La$_3$Ni$_4$Ge$_2$ (lanthanum nickel germanide) in C2/m, #12
functional: r²SCAN
average volume per atom: 21 Å³/atom

Mg14FeVO16 in Pmmm
functional: r2SCAN+U
average volume per atom: 9 Å³/atom

DyP$_5$ (dysprosium phosphide) in P2$_1$/m, #11
functional: r²SCAN
average volume per atom: 20 Å³/atom

ordered Ba$_{0.8}$Sr$_{0.2}$Cl$_2$ in I4/m, #87
functional: r2SCAN+rVV10
average volume per atom: 31 Å³/atom

Ba(BF$_4$)$_2$ in R-3m, #166
functional: r²SCAN
average volume per atom: 13 Å³/atom
experimental value: Ba(BF4)2 (C2/m): volume = 12.61 Å³/atom (200 K, diffraction)

intermetallic Sr$_2$Au$_4$Sn$_3$Bi in P-4m2, #115
functional: r²SCAN
average volume per atom: 26 Å³/atom

LaNiIrAs$_2$ (lanthanum nickel iridium arsenide) in P4/nmm, #129
functional: r²SCAN
average volume per atom: 18 Å³/atom

intermetallic RhZnSn$_4$ in I4/mcm, #140
functional: r²SCAN
average volume per atom: 22 Å³/atom

LaTmS$_3$ (lanthanum thulium sulfide) in Pnma, #62
functional: r²SCAN
average volume per atom: 23 Å³/atom
experimental value: volume = 23.19 Å³/atom (193 K, diffraction)

Sr2InAl7 in P-4m2
functional: r²SCAN
average volume per atom: 23 Å³/atom

rhombohedral KNa₂GdBr₆ in R3, No. 146
functional: r2SCAN+rVV10
average volume per atom: 32 Å³/atom

Sn$_4$SbTe$_7$ in P-3m1, #164
functional: r2SCAN+rVV10
average volume per atom: 32 Å³/atom

AgPtF$_5$ (silver platinum fluoride) in C2/c, #15
functional: r²SCAN
average volume per atom: 15 Å³/atom

intermetallic Y$_2$Pt$_3$Ga$_9$ in C2/c, #15
functional: r²SCAN
average volume per atom: 17 Å³/atom

C$_{17}$H$_{17}$BrO$_5$ in P2$_1$, #4
functional: r2SCAN+rVV10
average volume per atom: 9 Å³/atom

YMn3Pd12 in P4/mmm
functional: r²SCAN
average volume per atom: 15 Å³/atom

Ra$_2$BiFeO$_6$ (radium bismuth iron oxide) in Fm-3m, #225
functional: r2SCAN+U
average volume per atom: 15 Å³/atom

MgCl$_2$·12H$_2$O in P2$_1$/c, #14
functional: r2SCAN+rVV10
average volume per atom: 10 Å³/atom
experimental value: volume = 10.68 Å³/atom (150 K, diffraction)

intermetallic V$_2$FeRu$_3$ in P4/mmm, #123
functional: r²SCAN
average volume per atom: 13 Å³/atom

AgVI4 in C2/m
functional: r2SCAN+U+rVV10
average volume per atom: 33 Å³/atom

Bi$_2$Te$_3$ (bismuth telluride) in R-3c, #167
functional: r2SCAN+rVV10
average volume per atom: 38 Å³/atom
experimental value: Bi2Te3 (R-3m): volume = 33.87 Å³/atom (diffraction)

K$_4$CdO$_3$ (potassium cadmium oxide) in Cc, #9
functional: r²SCAN
average volume per atom: 22 Å³/atom

MgP$_2$ (magnesium phosphide) in Pna2$_1$, #33
functional: r²SCAN
average volume per atom: 23 Å³/atom

CsBr$_2$F$_{11}$ in I4/mcm, #140
functional: r²SCAN
average volume per atom: 21 Å³/atom

K$_2$CdSbH in P2$_1$/m, #11
functional: r2SCAN+rVV10
average volume per atom: 28 Å³/atom

Rb$_5$SrNbAs$_4$ (rubidium strontium niobium arsenide) in Cc, #9
functional: r2SCAN+rVV10
average volume per atom: 36 Å³/atom

Ga$_{27}$As$_{26}$N in F-43m, #216
functional: r²SCAN
average volume per atom: 22 Å³/atom

KNaZn$_2$P$_2$ (potassium sodium zinc phosphide) in P-3m1, #164
functional: r²SCAN
average volume per atom: 22 Å³/atom

Sn$_3$SbSe$_6$ in P2$_1$/m, #11
functional: r2SCAN+rVV10
average volume per atom: 27 Å³/atom

intermetallic Sr$_2$In$_{12}$Ga in P4/nbm, #125
functional: r²SCAN
average volume per atom: 28 Å³/atom

intermetallic BaCaAuBi in F-43m, #216
functional: r2SCAN+rVV10
average volume per atom: 31 Å³/atom

CsIn$_5$Te$_8$ (cesium indium telluride) in C2/m, #12
functional: r2SCAN+rVV10
average volume per atom: 35 Å³/atom